Calculated properties

Crystal	Space group	Functional	Result	lab value
tetragonal BaCu₂As₂	I4/mmm, #139	r2SCAN meta-GGA	computed bandgap 0.00 eV	-
periclase (MgO)	-	DFT (PBE)	Hill-averaged Poisson ratio 0.189; polycrystalline P-wave velocity 9.399 km s⁻¹; isotropic aggregate VS 5.824 km s⁻¹; θD from the mean sound velocity 899.0 K	Poisson's ratio = 0.173 (treated as isotropic solid), longitudinal speed of sound = 9.771 km/s (polycrystal, 99.95% dense, 295 K, ultrasonic interferometry), transverse speed of sound = 5.997 km/s (periclase, polycrystal, 298 K, ultrasonic interferometry), Debye temperature = 940 K (from elastic constants, low-temperature limit)
rhombohedral TlYS₂	R-3m, #166	DFT (PBEsol)	hole effective mass (harmonic mean over directions) 0.308 m0; arithmetic mean of the Voigt and Reuss shear moduli 29.49 GPa; Young's modulus E in the Hill approximation 74.35 GPa; elastic stiffness constant C11 92.66 GPa; elastic stiffness constant C12 26.69 GPa	-
hexagonal MgB₂	-	DFT (PBEsol)	DOS within ~0.2 eV of EF 0.233 states/eV per atom; mean carrier speed at the Fermi energy 8.464 10⁵ m/s; arithmetic mean of the Voigt and Reuss shear moduli 125.0 GPa; Young's modulus E in the Hill approximation 294.8 GPa; elastic stiffness constant C11 435.6 GPa; elastic stiffness constant C12 56.02 GPa	shear modulus = 115.6 GPa (polycrystal, 295 K, resonant ultrasound spectroscopy), Young's modulus = 272.5 GPa (ceramic, resonant ultrasound spectroscopy)